compound  space group  lab value  method  electron-phonon coupling strength
ZrRhGe  P-62m  -  linear response in PBEsol  0.80
Zr2Ga3  Fdd2, orthorhombic  -  linear response in r2SCAN  0.36
Ti3O  P6322, hexagonal  -  linear response in PBEsol  0.57
Sc2TcBe  Fm-3m, cubic  -  linear response in PBEsol  0.58
C16 Zr2Ni  -  -  linear response in PBEsol  0.77
LaAl  Cmcm, orthorhombic  -  linear response in PBEsol  0.28
YRh3B2  P6/mmm, hexagonal  -  linear response in PBEsol  0.63
SrGaGe  P3m1  SrGaGe (alloy, P6/mmm): electron–phonon coupling constant 0.53 (by McMillan's formula, McMillan formula from Tc and Debye temperature)  linear response in PBEsol  1.46
LiCaAl4  R-3m, rhombohedral  -  linear response in PBEsol  0.53
YTh3C3O  Pm-3m  -  linear response in PBEsol  0.69
LiSc2Tc  Fm-3m  -  linear response in PBEsol  0.31
Li3MgPb4  Im-3m  -  linear response in r2SCAN  0.97
Ti2Pd2Al  I4/mmm, tetragonal  -  linear response in PBEsol  0.40
Ti2Rh  I4/mmm  -  linear response in PBEsol  0.16
SnP  I4mm, tetragonal  -  linear response in r2SCAN  0.37
CsCl-type LuAu  -  -  linear response in PBEsol  0.45